Lu2 Pt1 [Pnma, no. 62]
functional: r²SCAN
calculated band gap: 0.00 eV

Cs2TiI6 [Fm-3m]
functional: HSE06
calculated band gap: 1.85 eV
experiment: optical gap = 1.02 eV (powder, indirect optical onset)

Hf2TlC MAX phase, +1.5% uniaxial strain along [0001]
functional: PBEsol
calculated band gap: 0.00 eV

S2 Se4 Ti2 W1 [P3m1, no. 156]
functional: MS1
calculated band gap: 0.00 eV

C4 Hf1 Si3 [Amm2, no. 38], Imm2 order with 42% unlike pairs
functional: PBEsol
calculated band gap: 0.90 eV

Cd3 S4 Zn1 [C2/m, no. 12]
functional: HSE06
calculated band gap: 1.07 eV

In4Ga3AlAs8 [P-4m2], on the lattice of In4Ga3AlSb8
functional: HSE06
calculated band gap: 0.00 eV

Cu1 Mg2 Sc1 Se4 [I-4, no. 82], at 6 GPa
functional: HSE06
calculated band gap: 3.23 eV

CsCa2BiO5 [Immm]
functional: r²SCAN
remark: doubtful: two programs disagree under PBEsol
calculated band gap: 1.76 eV

Se4 Sn3 [C2/m, no. 12], -1% biaxial strain in the (001) plane
functional: HSE06
calculated band gap: 0.00 eV

Mo1 S8 Ti2 Zr1 [P2/m, no. 10], -2.25% uniaxial strain along [100]
functional: r²SCAN+rVV10
calculated band gap: 0.00 eV

Ag2 Al1 Li1 Sc4 [R-3m, no. 166]
functional: HSE06
calculated band gap: 0.00 eV

La1 O8 Ta2 Y1 [P2, no. 3]
functional: HSEsol
calculated band gap: 5.45 eV

Bi2 Ca1 Hg2 Na2 [R-3m, no. 166], -1% biaxial strain in the (0001) plane
functional: r²SCAN
calculated band gap: 0.00 eV

Ge1 Se1 Te1, isolated sheet, +0.5% biaxial strain in its plane
functional: HSE06
calculated band gap: 0.00 eV

C7H3ClN2O2 [P-1, no. 2], at 3 GPa
functional: evGW0@r²SCAN
calculated band gap: 5.56 eV

C10H8N2Se2 [P2_1/c, no. 14]
functional: HSE06+D3(BJ)
calculated band gap: 3.10 eV

Na3VTe4 [P-43m]
functional: B1WC
calculated band gap: 2.08 eV

B4 Mo1 W1 [R-3m, no. 166], R-3m order with 14% unlike pairs
functional: GAM
calculated band gap: 0.00 eV

Cu2 O2 S2 Sr2 Zn1 [I4/mmm, no. 139]
functional: r²SCAN0
calculated band gap: 3.36 eV
experiment: band gap = 2.7 eV

RbTe3 [C2/m], on the lattice of KTe3
functional: HSE06
calculated band gap: 0.00 eV

Sr2CdH6 [I4/mmm]
functional: WC
calculated band gap: 0.40 eV

K2CdGeO4 [I-4]
functional: DD-RSH-CAM
calculated band gap: 5.89 eV

Ba1 Ca1 Pt1 [P4/nmm, no. 129]
functional: HSE06
calculated band gap: 0.00 eV